Benchmark for SmSF (P4/nmm)

Density: calculated: PBE 6.37 g/cm³; r2SCAN+rVV10 6.52 g/cm³; PBEsol 6.597 g/cm³; r2SCAN 6.47 g/cm³ | expt.: 6.49 g/cm³ (tetragonal PbFCl type, X-ray density)
Band gap: calculated: r2SCAN+SOC 0.00 eV; PBEsol 0.00 eV; mTASK 0.00 eV; rMS-RPBEl 0.00 eV; PBEsol+SOC 0.00 eV; r2SCAN 0.00 eV; vdW-DF2 0.00 eV | expt.: 2.53 eV (optical absorption edge)
Lattice constant a: calculated: PBEsol 3.853 Å | expt.: 3.87 Å (PbFCl type, X-ray powder diffraction); 3.876 Å (powder X-ray diffraction); 3.85 Å (PbFCl type); 3.884 Å (diffraction)
Volume: calculated: PBE 17.51 Å³/atom; MACE-MPA-0 (machine-learned potential) 17.52 Å³/atom; r2SCAN 17.22 Å³/atom; PBEsol 16.9 Å³/atom; r2SCAN+rVV10 17.11 Å³/atom; SevenNet-l3i5 (machine-learned potential) 17.5 Å³/atom; SevenNet-0 (machine-learned potential) 17.49 Å³/atom | expt.: 17.29 Å³/atom (diffraction); 17.18 Å³/atom (diffraction)
Lattice constant c: calculated: PBEsol 6.832 Å | expt.: 6.88 Å (single crystal, 293 K, single-crystal X-ray diffraction)